We ran PBE on CdZn2S3 in P3m1 (-1.2% biaxial strain in the (0001) plane) and found that its a-axis length is 3.905 Å, its c is 9.863 Å, its mass density is 4.327 g/cm^3, its nearest-neighbor distance averaged over all atoms is 2.379 Å, its distance from sulfur to the closest atom in its first coordination shell is 2.342 Å and its longest S–X distance (X = first-shell neighbor) is 2.547 Å.
We ran PBEsol on Au₃CuSn₄ in Pmma, orthorhombic and found that its a-axis length is 5.445 Å, its b is 4.232 Å, its c is 14.96 Å, its mass density is 10.88 g/cm^3, its nearest-neighbor distance averaged over all atoms is 2.739 Å and its distance from copper to the closest atom in its first coordination shell is 2.659 Å.
We ran PBEsol on Mg₂Cd₄Se₃Te₃ in P3m1, trigonal and found that its a-axis length is 4.431 Å, its c is 21.67 Å, its mass density is 5.039 g/cm^3, its nearest-neighbor distance averaged over all atoms is 2.674 Å, its distance from tellurium to the closest atom in its first coordination shell is 2.746 Å and its longest Te–X distance (X = first-shell neighbor) is 2.823 Å.
We ran PBEsol on orthorhombic magnesium silicon nitride (+2% strain applied along the [100] axis) and found that its a-axis length is 5.382 Å, its b is 6.414 Å, its c is 4.985 Å, its mass density is 3.103 g/cm^3, its nearest-neighbor distance averaged over all atoms is 1.829 Å and its distance from nitrogen to the closest atom in its first coordination shell is 1.738 Å. Experimentally, MgSiN2 (Pna21) has a = 5.272, b = 6.473, c = 4.986 Å (300 K, time-of-flight neutron powder diffraction, on the paper's own axes). Experimentally, unstrained MgSiN2 (Pna21) has a density of 3140 kg/m³ (ceramic, 300 K).
When CrSb (chromium monoantimonide) in P6₃/mmc, hexagonal (pressurized to 7.5 GPa) is calculated with LDA, the a-axis length is 3.813 Å, the c is 5.529 Å, the mass density is 8.291 g/cm^3 and the nearest-neighbor distance averaged over all atoms is 2.599 Å. Experimentally, CrSb (NiAs type, P63/mmc) at ambient pressure has a = 4.11 Å. Experimentally, CrSb (P63/mmc) at ambient pressure has a density of 7.11 g/cm³.
When ordered Ta₀.₅Nb₀.₅N in Imm2, orthorhombic ((001) in-plane biaxial strain of +2.4%) is calculated with PBEsol, the a-axis length is 3.000 Å, the b is 5.868 Å, the c is 5.009 Å, the mass density is 11.37 g/cm^3, the nearest-neighbor distance averaged over all atoms is 2.225 Å and the distance from niobium to the closest atom in its first coordination shell is 2.224 Å.
We ran PBE on Ga6AlP2As5 in Cm (-1% uniaxial strain along [100]) and found that its a-axis length is 17.30 Å, its b is 4.030 Å, its c is 9.825 Å, its mass density is 4.598 g/cm^3, its nearest-neighbor distance averaged over all atoms is 2.432 Å and its distance from aluminum to the closest atom in its first coordination shell is 2.391 Å.
When SrAgAs in P6₃/mmc, hexagonal (+2.4% strain applied along the [1-100] axis) is calculated with LDA, the a-axis length is 4.511 Å, the c is 8.118 Å, the mass density is 6.380 g/cm^3, the nearest-neighbor distance averaged over all atoms is 2.804 Å, the distance from arsenic to the closest atom in its first coordination shell is 2.576 Å and the longest As–X distance (X = first-shell neighbor) is 2.601 Å. Experiment gives unstrained SrAgAs (P63/mmc) a = 4.529 Å (X-ray diffraction).
We ran PBEsol on Cr₂AlAs in P2₁, monoclinic ((100) in-plane biaxial strain of -1.5%) and found that its a-axis length is 4.706 Å, its b is 4.644 Å, its c is 4.679 Å, its mass density is 6.690 g/cm^3, its nearest-neighbor distance averaged over all atoms is 2.357 Å and its distance from aluminum to the closest atom in its first coordination shell is 2.439 Å.
When ordered Sn₀.₅Si₀.₅O₂ in P2, monoclinic ((100) in-plane biaxial strain of -2.4%) is calculated with PBEsol, the a-axis length is 5.828 Å, the b is 5.144 Å, the c is 8.197 Å, the mass density is 4.307 g/cm^3, the nearest-neighbor distance averaged over all atoms is 1.721 Å and the distance from silicon to the closest atom in its first coordination shell is 1.626 Å.
We ran PBE on AuCuSnBi in P2/m, monoclinic (+0.8% strain applied along the [010] axis) and found that its a-axis length is 5.342 Å, its b is 4.482 Å, its c is 7.665 Å, its mass density is 10.64 g/cm^3, its nearest-neighbor distance averaged over all atoms is 2.753 Å and its distance from gold to the closest atom in its first coordination shell is 2.671 Å.
When ordered Ge₀.₇₅Sn₀.₂₅ in P-3m1, trigonal ((0001) in-plane biaxial strain of -0.8%) is calculated with PBEsol, the a-axis length is 4.128 Å, the c is 13.71 Å, the mass density is 5.524 g/cm^3, the nearest-neighbor distance averaged over all atoms is 2.494 Å, the distance from tin to the closest atom in its first coordination shell is 2.581 Å and the longest Sn–X distance (X = first-shell neighbor) is 2.804 Å.
We ran PBE+U on Co₂NiPO₇ in Cm, monoclinic and found that its a-axis length is 6.454 Å, its b is 8.002 Å, its c is 5.089 Å and its conventional unit-cell parameter β is 108.6 °.
When an atomically thin sheet of BiInSe₃ (uniaxial strain of +1.2% in the sheet plane, transverse to the shortest primitive vector) is calculated with PBE, the a-axis length is 4.063 Å, the b is 7.200 Å, the nearest-neighbor distance averaged over all atoms is 2.795 Å, the thickness between the outermost atoms is 6.786 Å, the distance from selenium to the closest atom in its first coordination shell is 2.733 Å and the longest Se–X distance (X = first-shell neighbor) is 3.152 Å.
We ran rev-vdW-DF2 on ZnSiN₂ (zinc silicon nitride) in P-6m2, hexagonal and found that its a-axis length is 3.178 Å, its c is 5.518 Å, its mass density is 4.180 g/cm^3, its nearest-neighbor distance averaged over all atoms is 1.835 Å, its distance from silicon to the closest atom in its first coordination shell is 1.835 Å and its longest Si–X distance (X = first-shell neighbor) is 1.835 Å.
When ordered Ge₀.₇₅Si₀.₂₅ in P-4m2, tetragonal is calculated with PBE, the a-axis length is 4.012 Å, the c is 5.670 Å, the mass density is 4.475 g/cm^3, the nearest-neighbor distance averaged over all atoms is 2.446 Å, the distance from silicon to the closest atom in its first coordination shell is 2.435 Å and the longest Si–X distance (X = first-shell neighbor) is 2.435 Å.
When Ga₃NP₂ in P3m1, trigonal is calculated with PBEsol, the a-axis length is 3.638 Å, the c is 8.947 Å, the mass density is 4.617 g/cm^3 and the nearest-neighbor distance averaged over all atoms is 2.153 Å.
We ran PBE on ilmenite TiFeO₃ ((0001) in-plane biaxial strain of -1.2%) and found that its a-axis length is 5.023 Å, its c is 14.26 Å, its mass density is 4.851 g/cm^3, its nearest-neighbor distance averaged over all atoms is 1.925 Å, its distance from oxygen to the closest atom in its first coordination shell is 1.894 Å and its longest O–X distance (X = first-shell neighbor) is 2.151 Å. Measurements on unstrained TiFeO3 (ilmenite, R-3) find a = 5.088, c = 14.18 Å (298 K, neutron diffraction) and a density of 4.8 g/cm³ (specific gravity).
When Ba3TaTi2O9 in P4/mmm is calculated with r2SCAN, the a-axis length is 4.033 Å, the c is 12.16 Å, the mass density is 6.986 g/cm^3, the nearest-neighbor distance averaged over all atoms is 2.156 Å, the distance from barium to the closest atom in its first coordination shell is 2.765 Å and the longest Ba–X distance (X = first-shell neighbor) is 2.962 Å.
We ran PBE on YAl₃O₆ in C2/m, monoclinic ((001) in-plane biaxial strain of +1.5%) and found that its a-axis length is 10.94 Å, its b is 3.335 Å, its c is 6.896 Å, its mass density is 3.708 g/cm^3, its nearest-neighbor distance averaged over all atoms is 1.856 Å and its distance from yttrium to the closest atom in its first coordination shell is 2.242 Å.
When La₂FeCoSi₂ in P-4m2, tetragonal ((001) in-plane biaxial strain of -0.75%) is calculated with PBEsol, the a-axis length is 3.954 Å, the c is 7.279 Å, the mass density is 6.548 g/cm^3, the nearest-neighbor distance averaged over all atoms is 2.530 Å, the distance from iron to the closest atom in its first coordination shell is 2.286 Å and the longest Fe–X distance (X = first-shell neighbor) is 2.286 Å.
We ran PBEsol on ordered Si₁.₅Ge₀.₅C in Imm2, orthorhombic and found that its a-axis length is 3.204 Å, its b is 10.13 Å, its c is 4.817 Å, its mass density is 3.841 g/cm^3, its nearest-neighbor distance averaged over all atoms is 1.984 Å and its distance from carbon to the closest atom in its first coordination shell is 1.911 Å.
We ran PBEsol on SrHfO3 in R3m (at 20 GPa) and found that its a-axis length is 5.626 Å, its c is 6.891 Å, its mass density is 8.283 g/cm^3 and its (V − V_0)/V_0 is -9.189 %. Measurements on SrHfO3 (orthorhombic perovskite, Pnma) at ambient pressure find a density of 7.6 g/cm³.
We ran PBE on ordered In₀.₂Ga₀.₄Al₀.₄Sb in Cm, monoclinic ((010) in-plane biaxial strain of +1.6%) and found that its a-axis length is 15.01 Å, its b is 4.421 Å, its c is 11.09 Å, its mass density is 4.754 g/cm^3, its nearest-neighbor distance averaged over all atoms is 2.729 Å and its distance from gallium to the closest atom in its first coordination shell is 2.713 Å.
When SnPtS₄ in P2/m, monoclinic ((100) in-plane biaxial strain of +1%) is calculated with PBE+D3(BJ), the a-axis length is 5.219 Å, the b is 3.665 Å, the c is 6.313 Å, the mass density is 6.080 g/cm^3, the nearest-neighbor distance averaged over all atoms is 2.435 Å and the distance from tin to the closest atom in its first coordination shell is 2.564 Å.
We ran PBE+D3(BJ) on HfMoSe₄ in P-3m1, trigonal ((0001) in-plane biaxial strain of +1.5%) and found that its a-axis length is 3.508 Å, its c is 25.17 Å, its mass density is 7.307 g/cm^3, its nearest-neighbor distance averaged over all atoms is 2.617 Å, its distance from molybdenum to the closest atom in its first coordination shell is 2.578 Å and its longest Mo–X distance (X = first-shell neighbor) is 2.582 Å.
When Sc₃Co₂PtSn₃ in P-62m, hexagonal is calculated with PBE, the a-axis length is 7.401 Å and the c is 3.518 Å.
We ran PBEsol on a sheet of In2GaSc3S9 and found that its a-axis length is 6.395 Å and its ⟨d⟩ from the Sc site to its 6 NNs is 2.587 Å.
We ran PBEsol on TiCoCu₂ in P4mm, tetragonal ((001) in-plane biaxial strain of +1%) and found that its a-axis length is 3.068 Å, its c is 5.206 Å, its mass density is 7.925 g/cm^3, its nearest-neighbor distance averaged over all atoms is 2.462 Å, its distance from copper to the closest atom in its first coordination shell is 2.465 Å and its longest Cu–X distance (X = first-shell neighbor) is 3.068 Å.
We ran PBEsol on AlGa2N3 in Cc and found that its a-axis length is 5.458 Å, its b is 9.452 Å, its c is 5.459 Å, its mass density is 5.215 g/cm^3, its nearest-neighbor distance averaged over all atoms is 1.909 Å and its conventional unit-cell parameter β is 109.5 °.
We ran PBE on ordered ZrIn₁.₅Al₁.₅ in P-4m2, tetragonal (+3% strain applied along the [001] axis) and found that its a-axis length is 4.255 Å, its c is 8.895 Å, its mass density is 6.268 g/cm^3, its nearest-neighbor distance averaged over all atoms is 3.009 Å, its distance from zirconium to the closest atom in its first coordination shell is 3.009 Å and its longest Zr–X distance (X = first-shell neighbor) is 3.134 Å.
When CrNiAs₂Se₆ in C2, monoclinic (pressurized to 8 GPa) is calculated with rev-vdW-DF2, the a-axis length is 6.323 Å, the b is 10.85 Å, the c is 5.920 Å, the mass density is 6.356 g/cm^3, the nearest-neighbor distance averaged over all atoms is 2.408 Å and the distance from nickel to the closest atom in its first coordination shell is 2.366 Å.